Calculated properties

CdGe2As2 (R-3m)
functional: rVV10
formation energy: 0.04 eV/atom

Au2Ta3 (I4/mmm)
functional: r2SCAN+SOC
formation energy: -0.19 eV/atom

Sr2PbS3 (P-3m1)
functional: DFT-LDA
remark: doubtful: it includes the strain energy of another functional's geometry
formation energy: -1.72 eV/atom

Cs2H4Mg (I4/mmm)
functional: SevenNet-0 (machine-learned potential)
formation energy: -0.27 eV/atom

cubic zirconium trialuminide
functional: optB88-vdW
formation energy: -0.48 eV/atom
lab value: ZrAl3 (D023 tetragonal (tI16), I4/mmm): formation enthalpy = -206.4 kJ/mol (298 K, solution calorimetry in liquid Al)

As3Cd2KMg2 (R-3m)
functional: r2SCAN meta-GGA
formation energy: -0.60 eV/atom

In3GaP3As (Amm2)
functional: MACE-MPA-0 (machine-learned potential)
formation energy: -0.27 eV/atom

LaZr3 (Pmm2)
functional: DFT-LDA
remark: doubtful: it includes the strain energy of another functional's geometry
formation energy: 0.18 eV/atom

ordered SiS0.5Te1.5 (Cm)
functional: r2SCAN+D3(BJ)
formation energy: -0.22 eV/atom

CaZn4Si3 (P4/mmm)
functional: AM05
remark: doubtful: it includes the strain energy of another functional's geometry
formation energy: -0.16 eV/atom

LuAu2In (Fm-3m)
functional: DFT-LDA
formation energy: -0.71 eV/atom

BaGa2Se2Te2 (Cccm)
functional: r2SCAN+SOC
formation energy: -1.10 eV/atom

Cu4NiPd (P4/mmm)
functional: HSE06 hybrid DFT
formation energy: -0.01 eV/atom

Br4CuGa (I-4)
functional: HSE06 hybrid DFT
remark: doubtful: it includes the strain energy of another functional's geometry
formation energy: -0.89 eV/atom

MoO6TiV2 (R3)
functional: revTPSS
remark: doubtful: it includes the strain energy of another functional's geometry
formation energy: -2.27 eV/atom

C3NTi4 (P4/mmm)
functional: HSE06 hybrid DFT
remark: doubtful: it includes the strain energy of another functional's geometry
formation energy: -1.26 eV/atom